DFT results

Nb substituting for Sn in Ba3MnSn2O9 (space group P-3m1) (1 in 4) was studied in PBEsol (remark: doubtful), where its substitution energy equals -4.45 eV. Within HSE06, the (100) surface of Cs2PbCl2At2 (space group I4/mmm) (5.7 Å film) is found to have an ionization potential of 5.83 eV. A $\mathrm{Ga_{Ge}}$ center in LaTaGe (space group P4/nmm) (1-in-8 replacement) was studied in rev-vdW-DF2, where its density of states within about 0.4 eV of the Fermi level equals 0.810 states/eV per atom. Within vdW-DF, MgLaSi$_{2}$(110) (space group I4$_{1}$/amd) (7.6 Å slab) (remark: doubtful: it includes the strain energy of another functional's geometry) is found to have a surface energy of 1.01 J/m². A $\mathrm{Ti_{Ta}}^{0}$ center in TiTaCo$_{2}$ (space group P4/mmm) (32-atom supercell, referenced to the pure elements) was studied in AM05 (remark: doubtful: it includes the strain energy of another functional's geometry), where its defect formation energy equals -0.10 eV. Within r2SCAN, Ta substituting for Ni in L12 Ni3Fe (space group Pm-3m) (1 in 24) (remark: doubtful) is found to have a net spin moment of the cell of 39.79 μB. Within HISS, Ba$_{4}$Mg$_{3}$Ag (space group P4/mmm) is found to have a density of states within about 0.2 eV of the Fermi level of 0.817 states/eV per atom. Within TM, Au$_{8}$Ag$_{3}$Al$_{2}$(010) (space group Cmmm) (22.4 Å slab) (remark: doubtful: it includes the strain energy of another functional's geometry) is found to have a surface energy of 1.34 J/m². Within PBEsol, a $\mathrm{Nb_{Ta}}$ center (6-fold site) in Zr$_{2}$Ta$_{4}$C$_{5}$Si (space group Pm) (1-in-8 replacement) is found to have a density of states within about 0.4 eV of the Fermi level of 0.308 states/eV per atom. A $\mathrm{V_{Sn}}^{0}$ center (site 2 of 4) in Sn$_{4}$Ge$_{2}$STe$_{5}$ (space group P3m1) (36-atom supercell, referenced to the pure elements) was studied in r2SCAN+SOC (remark: doubtful: it includes the strain energy of another functional's geometry), where its defect formation energy equals 0.62 eV. Within PBEsol, a neutral Cd-on-Sn antisite (site 2 of 2) in CdSn3Se4 (space group R-3m) (32-atom cell) is found to have a theoretical gap between filled and empty levels of 0.000 eV. MoPt2 (space group Immm) was studied in r2SCAN+rVV10, where its density of states within about 0.2 eV of the Fermi level equals 0.603 states/eV per atom and its mean Fermi velocity equals 5.383 10⁵ m/s. Within r2SCAN+SOC, CaMgIn(001) (space group Pnma) (8.7 Å slab) is found to have a work function of 3.14 eV. Y$_{2}$ScIrGa$_{3}$Ge$_{2}$ (space group Amm2) was studied in N12, where its volume equals 18.1 Å³ per atom. Within PBEsol, the (11-20) surface of TiCoSi4 (space group R-3m) (5.4 Å film) is found to have a surface energy of 1.93 J/m². A $\mathrm{As_{Te}}$ center (next to 2 Mn and 1 Ti) in a sheet of Ti$_{2}$MnTe$_{6}$ (1-in-18 replacement) was studied in r2SCAN, where its density of states within about 0.4 eV of the Fermi level equals 0.354 states/eV per atom and its largest spin moment on one atom equals 3.582 μB. Y$_{2}$Sc$_{4}$Sn$_{3}$O$_{2}$(101) (space group I4/mmm) (12.8 Å slab) was studied in MACE-MPA-0 (machine-learned potential), where its surface energy equals 1.03 J/m². Within PET-OMat-S (machine-learned potential), a $\mathrm{V_{Ni}}^{0}$ center (site 3 of 4) in Mg$_{3}$Ni$_{8}$Sn (space group Cm) (36-atom supercell, referenced to the pure elements) is found to have a defect formation energy of 1.10 eV. Within r2SCAN, Ca$_{3}$LaPt$_{8}$ (space group P1) is found to have a density of states within about 0.4 eV of the Fermi level of 0.567 states/eV per atom. Within HSE06, the (110) surface of KHSeO3 (space group P-1) (10.0 Å film) is found to have a distance between the film's outermost nuclei of 9.479 Å and a shortest distance between two atoms of 0.990 Å. A $\mathrm{Ti_{V}}$ center (site 6 of 6) in MgV$_{2}$O$_{4}$ (space group P3m1) (1-in-12 replacement) was studied in vdW-DF-cx (remark: doubtful: it includes the strain energy of another functional's geometry), where its substitution energy equals -1.81 eV. Within HSE06, TaAgS$_{2}$(10$\bar{1}$0) (space group P6$_{3}$/mmc) (14.2 Å slab) (remark: doubtful: it includes the strain energy of another functional's geometry) is found to have a surface energy of 1.09 J/m². Within r2SCAN, Sc5Co2Au (space group Fmmm) is found to have a density of states within about 0.4 eV of the Fermi level of 0.974 states/eV per atom. A $\mathrm{V_{Si}}^{0}$ center in Pd$_{5}$SnSi (space group P4/mmm) (cell size N$_{atoms}$ = 28) was studied in r2SCAN+rVV10, where its density of states within about 0.4 eV of the Fermi level equals 0.370 states/eV per atom. Within PET-MAD-S 1.6 (machine-learned potential), Hf3TiZn (space group Cmcm) is found to have a shear modulus (Hill average) of 32.76 GPa, a Young's modulus (Hill average) of 88.20 GPa, a highest zone-centre vibration of the computed cell of 184.3 cm⁻¹, an energy of mixing from Ti4Zn and Hf4Zn in the I4/mmm structure of 24.64 meV/atom, a Poisson's ratio (Hill average) of 0.346 and a longitudinal speed of sound in a polycrystal of 3.567 km/s. MgMo4Ir5 (space group P4/mmm) was studied in r2SCAN+rVV10, where its volume equals 14.7 Å³ per atom. Within PET-OMAD-S (machine-learned potential), Cs substituting for K in KIBr6 (space group C2/m) (1 in 4) is found to have a substitution energy of -0.26 eV. Within r2SCAN+SOC, CeRuSi$_{3}$ (space group I4mm) (remark: doubtful: it includes the strain energy of another functional's geometry) is found to have an energy of formation of -0.73 eV per atom. Within HSE06+D3(BJ), a 2D sheet of In$_{2}$Ga$_{4}$Te$_{3}$Se$_{3}$ (space group Cm) (1 ML) (remark: doubtful) is found to have an ionization potential of 5.81 eV. orthorhombic perovskite bismuth indate(010) (space group Pna2$_{1}$) (8.4 Å slab) was studied in PBEsol, where its surface energy equals 0.88 J/m². A slab cut parallel to the (101) plane of CrAl$_{4}$ (t$_{film}$ ≈ 12 Å, surface ∥ parent {215}_tet, Au replacing the outermost Al) was studied in vdW-DF-cx, where its density of states within about 0.2 eV of the Fermi level equals 0.597 states/eV per atom, its spin polarisation near the Fermi level equals -8.27 % and its largest spin moment on one atom equals 2.936 μB. antiperovskite Ba3SnO (space group Pm-3m) was studied in PBEsol, where its volume equals 31.8 Å³ per atom. Experimentally, it has a volume of 32.34 Å³/atom (diffraction).